monoclinic YCuGe2 (P21/m, No. 11) by r²SCAN (remark: metallic, and in good metals electrons carry most of the heat) → B/G 1.99, longitudinal speed of sound 4.84 km/s, transverse sound velocity 2.65 km/s, average sound velocity 2.96 km/s, Debye temperature θD 333 K, minimum lattice thermal conductivity κ_min 0.81 W/m·K
cubic LaH2 by r²SCAN → average volume per atom 15.2 Å3/atom [expt.: volume = 15.00 Å³/atom (diffraction)]
hexagonal CaTaB4 (P6/mmm, No. 191) by r²SCAN → unscreened free-electron (Drude) plasma energy 4.56 eV, lowest principal unscreened plasma frequency 3.37 eV, ħω of the lowest plasmon 19.84 eV, solar absorptivity of the opaque material 50 %, fraction of daylight transmitted by a 10-nm-thick film 27 %, width of the energy range where the principal components of Re ε differ in sign 0.00 eV
rhombohedral AlRuF6 (R-3, No. 148) by r²SCAN → elastic constant C11 94.9 GPa, elastic constant C12 -8.7 GPa, elastic constant C13 42.6 GPa, elastic constant C33 124 GPa, elastic constant C44 76.4 GPa, elastic constant C14 -36.7 GPa
trigonal Ti10Sb7 (P-31m, No. 162) by r²SCAN → maximum ρλ over the transport axes 29.5 ×10⁻¹⁶ Ω m²
tetragonal CoCrN2 (I-42d, No. 122) by HSE06 → computed single-spin-channel band gap 1.78 eV
trigonal Y3SBr7 (P3m1, No. 156) by HSE06 → computed E_gap 4.29 eV
monoclinic C2H2N10Rb2 (P21/c, No. 14) by r²SCAN+rVV10 → mn* at 15° to the bc-plane normal 6.2 m_0, electron effective mass me* along the b direction 12 m_0, electron effective mass along a direction 15° from [001] 12 m_0
hexagonal TiTaInC (P-6m2, No. 187) by r²SCAN → computed Eg^SOC 0.00 eV
monoclinic C12H10Cl2N6S2Zn (C2/c, No. 15) by r²SCAN+rVV10 → formation energy from the elements -0.12 eV per atom
tetragonal Ti3FeRu4 (P4/mmm, No. 123) by r²SCAN → Re(ε) at 633 nm 19, dielectric loss factor ε″ at 633 nm wavelength 38
trigonal CsPbCrCl6 (P312, No. 149) by r²SCAN + SOC → Cr orbital moment for magnetization along [0.09 0 1] -0.022 μB, μ_orb of Cr (spins ∥ [120]) -0.022 μB
hexagonal Ti7Bi2 (P-62m, No. 189) by r²SCAN → imaginary part of the interband dielectric function at 0.5 eV 59, imaginary part of the interband dielectric function at 0.75 eV 49, imaginary part of the interband dielectric function at 1 eV 39, imaginary part of the interband dielectric function at 1.25 eV 34, imaginary part of the interband dielectric function at 1.5 eV 29, imaginary part of the interband dielectric function at 2 eV 24
La3Sb2S (Fddd) by r²SCAN+rVV10 → mean Bader atomic volume of lanthanum 24.0 Å³, mean Bader atomic volume of antimony 42.7 Å³, mean Bader atomic volume of sulfur 31.7 Å³
orthorhombic Bi2ZrF11 (Ibam, No. 72) by r²SCAN → CIE 1976 lightness 22, a* coordinate in CIELAB color space 7, colour coordinate b* -5, C*ab 9
monoclinic Pt(NH3)2(OH)Cl·H2O (P21/c, No. 14) by r²SCAN+rVV10 → zz component of the Cl electric-field-gradient tensor in its principal axis system 18.0 ×10²¹ V/m², asymmetry parameter of the electric field gradient at Cl 0.16, Cl quadrupolar coupling constant CQ (absolute value) 35.5 MHz, highest NQR transition frequency for Cl 17.8 MHz